According to r2SCANh, Ba2CaTeO6 [Fm-3m] has a static dielectric constant of 16.

At the HSE06 level, Ca2CdO3 [P-3m1] shows a calculated direct gap Eg^dir of 4.20 eV and a calculated band gap including spin-orbit coupling of 3.91 eV.

According to r2SCAN, CaMoO3 [Pnma] has a magnetic moment of 0.0 μB per atom.

According to r2SCAN, the (11-23) Sr3Nb2O8 surface [R-3m] has an E_surf of 0.7 J m⁻².

At the r2SCAN level, MgTaN2 [R-3m] shows a ρ of 9.34 g/cm^3, an energy relative to the most stable decomposition products of 95 meV/atom, a cohesion energy of 6.08 eV atom⁻¹ and a D(EF) of 0.25 per eV per atom.

At the r2SCAN with the gap of HSE06, with independent particles level, GaNbO4 (gallium niobate) [C2/m] (gap: HSE06, wavelength: 589, pitch: 265, height: 471) shows a n_film(589 nm) of 2.05 and an imaginary part of the film's refractive index at 589 nm of 0.00.

According to r2SCAN, AlZr3N2 [P63/mmc] has a formation energy from the elements of -1.4 eV atom⁻¹.

According to r2SCAN, Co6Al5Si [Cmmm] has a volume per atom of 11 Å^3/atom.

At the HSE06 level, Sr2Cu2ZrSe5 [C2/m] shows a calculated band gap Eg of 0.6 eV.

At the B3LYP level, Cu2SiS3 [Cmc21] shows a calculated direct gap Eg^dir of 2.92 eV, a ρ of 3.70 g/cm^3 and an energy relative to the most stable decomposition products of -17 meV/atom. As measured, it has a density of 3.81 g/cm³ (high-temperature form). As measured, Cu2SiS3 (Cc) has a band gap of 2.56 eV (powder).

According to rev-vdW-DF2, Rb2CN2 (rubidium carbodiimide) [C2/m] has a volume per atom of 20 Å^3/atom.

According to r2SCAN, for the best-conducting or the mean polarisation, LiY4Al3 [Im-3m] (remark: above a zero of ε1 at 0.74 eV that is too damped to count) has an Epl of the lowest plasmon mode (best-conducting or average polarization) of 12.99 eV.

According to Boltzmann transport in two models of scattering (r2SCAN's bands fitted to HSE06's, with spin-orbit coupling), BiSb3Te6 [R3m] (temperature: 300, bands: hse06, doping: 19) has a two-signed Seebeck coefficient S (T = 300 K) of -140 μV/K.

According to r2SCAN, the (112) surface of BaAg3Al5 [Cmcm] has an E_surf of 0.9 J m⁻².

According to r2SCAN, the (11-21) Ni2NbGa surface [P63/mmc] has a WF of 4.5 eV.

At the strained cells' levels (r2SCAN, without spin-orbit coupling) level, Rb2GeS3 [C2/m] (temperature: 600, bands: hse06, carriers: holes, doping: 19) shows a hole deformation potential of 1.2 eV.